Calculated properties

1. SrLaCo (Cmcm, No. 63): HSE06 atomic volume 33.8 Å³ per atom
2. Sc₂Se₂Te (Immm, No. 71), at 1 GPa: PBEsol atomic volume 25.2 Å³ per atom
3. YBr₂Cl (P1, No. 1): LDA atomic volume 30.3 Å³ per atom
4. LiZrIrPb (F4̄3m, No. 216): LDA atomic volume 16.9 Å³ per atom
5. Ru₂NiAl₃ (P3̄m1, No. 164), at 2.5 GPa: WC atomic volume 12.6 Å³ per atom
6. Cs₂RbKH₄ (Cmmm, No. 65): r²SCAN+D3(BJ) atomic volume 28.4 Å³ per atom
7. CaGe2O5 (P-1), -2% biaxial strain in the (100) plane: HISS atomic volume 10.9 Å³ per atom [observed: unstrained CaGe2O5 (P-1): volume = 11.35 Å³/atom (diffraction)]
8. IrCu2Ga (P4/mmm): HSE06 atomic volume 13.0 Å³ per atom
9. PtAuAg2 (P-6m2): SevenNet-0 (machine-learned potential) atomic volume 17.2 Å³ per atom
10. MgNi2Al (P4/mmm): HSE12s atomic volume 12.7 Å³ per atom
11. MoAs (P-6m2), -3% uniaxial strain along [0001]: SevenNet-0 (machine-learned potential) atomic volume 16.4 Å³ per atom
12. NaAlSi (P6̄m2, No. 187): PET-MAD-S 1.6 (machine-learned potential) atomic volume 23.3 Å³ per atom [observed: NaAlSi (P4/nmm): volume = 21.03 Å³/atom (diffraction)]
13. RbNaPH (P3m1, No. 156): PBEsol atomic volume 24.0 Å³ per atom
14. CdTiSO₆ (P312, No. 149): r²SCAN+rVV10 atomic volume 10.7 Å³ per atom
15. LiYPdPb (F4̄3m, No. 216): LDA atomic volume 18.5 Å³ per atom
16. Zr₂NbCo₆Sn₃ (Immm, No. 71): PBEsol atomic volume 14.7 Å³ per atom